Computed values

Sr₂IrO₄ (P4/mmm) / DFT-PBEsol / maximum local spin moment: 1.504 Bohr magnetons [lab value: Sr2IrO4 (single-layer Ruddlesden-Popper, tetragonal, I41/acd): ordered moment = 0.29 μB (for Ir, neutron powder diffraction)]
Ni₂Cu₇Sn₃ (Imm2) / DFT-PBEsol / E_form: 0.0 eV/atom
KTlPb₂Br₆ (R3) / SCAN (remark: doubtful: it includes the strain energy of another functional's geometry) / E_form: -1.3 eV/atom
CaScAg₂Ge₂ (P3̄m1) / AM05 (remark: doubtful: it includes the strain energy of another functional's geometry) / E_form: -0.5 eV/atom
Ca₂AuO₂Cl (R3̄m), +2% biaxial strain in the (0001) plane, other dimensions held / DFT-PBEsol / E_strained − E_unstrained: 6.289 meV/atom / ⟨σ_∥⟩ (tension positive): 2.847 GPa
FeSi (Pm-3m) / MACE-MPA-0 (machine-learned potential) / total energy with respect to the P213 structure: -11.32 meV/atom
Mo₂VReS₈ (Imm2), -2.4% biaxial strain in the (010) plane / r2SCAN+D3(BJ) / computed band gap: 0.9 eV
Ta₂PdSi₂ (P4/mbm), on the lattice of Hf2PdSi2 / DFT-r2SCAN / average DOS within approximately ±0.2 eV of the Fermi level: 0.599 states/eV per atom
MgCd3Se3Te (Pmm2), +0.5% biaxial strain in the (001) plane / DFT-r2SCAN / longest Cd–neighbour distance in the first coordination sphere: 2.992 Å / relative change in the (001) interplanar spacing: -0.386 %
TiBr₂I₂ (Cmmm), +5.4% shear strain between [001] and [100] / MACE-MPA-0+D3(BJ) (machine-learned potential) (remark: doubtful: it relaxed to a cell whose proportions differ from the given one's by over 8%) / E_strained − E_unstrained: 2.320 meV/atom / τ: 0.432 GPa
Cu₃AgZn₂Si₂S₈ (C2) / DFT-PBEsol / atomic volume: 18 A^3/atom
Sc6Co2Ru3 (Immm) / DFT-r2SCAN / computed band gap: 0.0 eV
MoPt4 (I4/mmm) / TM (remark: doubtful: it includes the strain energy of another functional's geometry) / E_form: -0.2 eV/atom
MgCd₅S₅Se (P3m1) / DFT-r2SCAN / electron effective mass m*: 0.16 mₑ
MgHfCo₂ (Fm3̄m) / MS1 / atomic volume: 14 A^3/atom
Pb4SSe2Te (C2/m) / DFT-r2SCAN (remark: doubtful) / direction-averaged hole mass m_h (harmonic mean): 0.148 mₑ
Na₂BaBe₂F₈ (R3̄m) / DFT-HSE06 / computed band gap: 9.1 eV
SmCuO₃ (Pm3̄m) / TM / total magnetic moment per atom: 1.0 Bohr magnetons per atom
PbSbAsO₆ (P312), on the lattice of BaSbAsO6 / DD-RSH-CAM / computed minimum direct energy gap: 5.293 eV
BiAs2InSe2Te4 (Pm) / rev-vdW-DF2 (remark: doubtful: the gap is so narrow that the bands may be crossed or inverted) / computed minimum direct energy gap: 0.128 eV
Hf2OsAl3 (P63/mmc) / DFT-HSE06 (remark: without LO-TO splitting) / ω_max(Γ): 510 cm-1
C₈H₁₉AlCl₂N₂ (P2₁) / r2SCAN+D3(BJ) (remark: doubtful: the cell isn't fully relaxed) / electron effective mass m*: 1.04 mₑ
bcc Cu / DFT-r2SCAN / mass per unit volume: 9.199 g/cc / mean nearest-neighbour distance: 2.461 Å / cell parameter a: 2.841 Å / mean Cu-site bond distance (CN = 8): 2.461 Å [lab value: Cu (fcc, Fm-3m): density = 8.94 g/cm³]
Na₂SiSe₃ (Cmc2₁) / DFT-HSE06 / cell parameter a: 13.58 Å / unit-cell edge length b: 8.098 Å / lattice constant c: 6.080 Å / mass per unit volume: 3.089 g/cc / mean nearest-neighbour distance: 2.473 Å / minimum first-shell coordination distance d_min of Na: 2.924 Å
Sr₂CuO₂I (R3̄m), -0.8% biaxial strain in the (0001) plane / DFT-PBEsol / computed minimum direct energy gap: 2.461 eV
MgCs₂SiTeSe₃ (Cm) / PBEsol+SOC / direction-averaged hole mass m_h (harmonic mean): 0.540 mₑ
MnGe4S5 (I4), spins alternating (101) planes / DFT-PBEsol / total magnetic moment per atom: 0.0 Bohr magnetons per atom
Co₄Pt (I4/m), spins parallel / vdW-DF-cx / total magnetic moment per atom: 1.4 Bohr magnetons per atom
CsNa₂TaSe₃O (Cm), at 3 GPa / GW (G0W0 from HSE06) / computed band gap: 4.6 eV
C₁₂H₄I₄Se₂S₄ (P1̄) / r2SCAN+rVV10 / longest S–neighbour distance in the first coordination sphere: 1.722 Å
Mo₂Al₃ (I4/mmm), +2.4% biaxial strain in the (001) plane / DFT-r2SCAN / relative change in the (001) interplanar spacing: -1.774 %
chalcopyrite AgGaTe₂, +1% biaxial strain in the (001) plane / r2SCAN0 / computed band gap: 2.0 eV [lab value: unstrained AgGaTe2 (chalcopyrite, I-42d): band gap = 1.32 eV (300 K)]